Calculated properties

HSE06 run on VSnS2Se2 in P-3m1 finished: maximum site-projected spin moment = 1.336 Bohr magnetons
HSE06 run on CrRu2Pb in R-3m, No. 166 finished: maximum site-projected spin moment = 3.089 Bohr magnetons
GGA-PBEsol run on AgNi2AlO4 in I-42m, No. 121, +1.2% biaxial strain in the (110) plane finished: maximum site-projected spin moment = 1.488 Bohr magnetons, E(ε) − E(0) = 1.775 meV per atom, average in-plane stress (tensile positive) = 1.986 GPa
PBEsol+U run on Sr3Mn2O8 in R-3m, No. 166 finished: maximum site-projected spin moment = 1.847 Bohr magnetons
r²SCAN+rVV10 run on CaFeOSe in P21, No. 4 (remark: doubtful: differences from other cells or methods may come from unequal k-meshes, smearings or other settings) finished: maximum site-projected spin moment = 3.152 Bohr magnetons [expt.: CaFeOSe (Cmc21): ordered moment 3.52 μB (for Fe, 5 K, powder neutron diffraction)]
PBEsol+U run on MnTiF6 in Fm-3m finished: maximum site-projected spin moment = 4.593 Bohr magnetons
MS-PBEl run on VGeO4 in I-4, No. 82, -1% uniaxial strain along [001] finished: maximum site-projected spin moment = 0.950 Bohr magnetons
M08-SO run on CoSn2I6 in C2/m, No. 12 finished: maximum site-projected spin moment = 2.671 Bohr magnetons
GGA-PBEsol run on VMoF6 in R-3, No. 148, +1.5% uniaxial strain along [11-20] finished: maximum site-projected spin moment = 1.853 Bohr magnetons, E(ε) − E(0) = 0.282 meV per atom, applied uniaxial stress (σ > 0 for tension) = 0.455 GPa
GGA-PBEsol run on spinel nickel germanate, at 4 GPa finished: maximum site-projected spin moment = 1.559 Bohr magnetons [expt.: Ni2GeO4 (cubic, Fd-3m) at ambient pressure: ordered moment 2.2 μB (for Ni, 4.2 K)]
HSE06 run on NaIrF6 in R-3, No. 148, +3% uniaxial strain along [1-100] finished: maximum site-projected spin moment = 1.400 Bohr magnetons
B3LYP run on MoVTe4 in P-6m2, -4.5% uniaxial strain along [1-100] finished: maximum site-projected spin moment = 1.318 Bohr magnetons
HSE06 run on PuCl3 in P63/m, +4.5% biaxial strain in the (0001) plane finished: maximum site-projected spin moment = 4.770 Bohr magnetons
LDA run on MnAl2Te4 in I-42m, No. 121, +1.12% shear strain between [001] and [110] finished: maximum site-projected spin moment = 4.038 Bohr magnetons
LC-ωPBE run on K2AuCoO4 in Pm, No. 6 finished: maximum site-projected spin moment = 1.753 Bohr magnetons
PBEsol+SOC run on ZrVBr6 in P-31m, at 3 GPa finished: maximum site-projected spin moment = 2.313 Bohr magnetons, magnitude of the largest atomic orbital magnetic moment = 0.003 Bohr magnetons